Calculated properties

At the PBE+U level, KMnVF6 (space group Imma) shows a magnetic moment per atom of 0.00 μB/atom. At the AM05 level, Ca2TiMnO6 (space group P4/mmm) (remark: not the ground state) shows a magnetic moment per atom of 0.30 μB/atom. At the DFT-PBE level, ordered Sr₀.₅Ca₀.₅RuO₃ (space group No. 123) (at 12 GPa) (remark: doubtful) shows a magnetic moment per atom of 0.34 μB/atom. At the hybrid DFT (HSE06) level, AlBi₂FeO₆ (space group No. 148) ((0001) plane strained biaxially by -1%) shows a magnetic moment per atom of 0.50 μB/atom. At the LDA (VWN) level, MnFe2Pt9 (space group P4/mmm) shows a magnetic moment per atom of 1.05 μB/atom. According to DFT-PBE, Cl₃RbV (space group No. 194) ((0001) plane strained biaxially by +2.25%) has a magnetic moment per atom of 0.60 μB/atom. At the LAK level, rocksalt OSm (at 6 GPa) shows a magnetic moment per atom of 2.96 μB/atom. At the DFT-PBEsol level, Ge₂Mn₃Ni₃ (space group No. 166) shows a magnetic moment per atom of 0.66 μB/atom. At the PBE+D3(BJ) level, BaCuF4 (space group Cmc21) (+3% biaxial strain in the (001) plane) shows a magnetic moment per atom of 0.17 μB/atom. At the DFT-PBEsol level, CFe₄Mn₄O (space group No. 47) shows a magnetic moment per atom of 1.85 μB/atom. According to DFT-PBEsol, Ni (space group Im-3m) has a magnetic moment per atom of 0.55 μB/atom. As measured, Ni (bcc, Im-3m) has a saturation moment per atom of 0.52 μB (film under 3.5 nm thick on GaAs(001)). According to PBE+U, Ca₄Mn₆MoO₁₆ (space group No. 42) has a magnetic moment per atom of 0.00 μB/atom. At the DFT-PBE level, CoFeMnSn (space group No. 216) shows a magnetic moment per atom of 1.02 μB/atom. As measured, it has a saturation moment per atom of 1.025 μB (5 K, SQUID-VSM magnetometry). According to DFT-PBEsol, ZrVCoSi2 (space group I-4m2) has a magnetic moment per atom of 0.37 μB/atom. At the DFT-PBE level, As₂EuPdPt (space group No. 129) ((001) plane strained biaxially by +3%) shows a magnetic moment per atom of 1.36 μB/atom. According to revTPSS, Ag₂MnS₄Sn (space group No. 121) has a magnetic moment per atom of 0.62 μB/atom.